Simulation summary

Within HSE06 hybrid DFT, CdAs (Pbca) is found to have a calculated Eg of 0.63 eV.
Mn₃WO₆ (R3) was studied in r2SCAN+U, where its calculated Eg equals 2.18 eV.
ZnIn₂PbP₄ (I4̄2m) was studied in G0W0 with spin-orbit coupling, where its calculated Eg equals 0.61 eV.
Within HSE06 hybrid DFT, Mg₁₅OsSi₁₆O₄₈ (Cm) is found to have a calculated Eg of 3.83 eV.
Within r2SCAN meta-GGA, CaSiN2 (I-42d) (no spin) is found to have a calculated Eg of 4.50 eV. Experiment gives CaSiN2 (Pbca) an optical gap of 4.5 eV (at an unstated temperature, by diffuse reflectance).
Within HSE06 hybrid DFT, Ba₈Zr₃Sb₄O₂₄ (I4/mmm) is found to have a calculated Eg of 5.23 eV.
AlPO₄ (Cmcm) was studied in r2SCAN+rVV10, where its calculated Eg equals 6.14 eV. In the lab, AlPO4 (phase not stated) shows an optical gap of 8.1 eV.
ordered PtSe₀.₅S₀.₅ (P4̄m2) was studied in DD-r2SCANH with spin-orbit coupling, where its calculated Eg equals 0.97 eV.
Within DD-r2SCANH, SiC₆P₂H₁₈Cl₄ (P2₁/c) is found to have a calculated Eg of 7.33 eV.
Ge3TeSe2 (P3m1) was studied in rev-vdW-DF2, where its calculated Eg equals 0.51 eV.
Within DD-RSH-CAM with spin-orbit coupling, La₄Mg₃O₉ (Cc) is found to have a calculated Eg of 5.89 eV.
Sb₈O(NO₃)(PO₄)₇ (Cm) was studied in G0W0 with spin-orbit coupling, where its calculated Eg equals 4.73 eV.
Within HSE06 hybrid DFT, Na3GeTaSi3O12 (Cc) is found to have a calculated Eg of 5.72 eV.
Within HSE06 hybrid DFT, Sr₇MnAl₁₆Si₁₆O₆₄ (P3̄) is found to have a calculated Eg of 6.25 eV.
ordered In₀.₅Al₀.₅As (R3m) was studied in HSE06+D3, where its calculated Eg equals 1.58 eV.
KGaTe₂ (I4/mcm) was studied in G0W0 with spin-orbit coupling, where its calculated Eg equals 1.70 eV.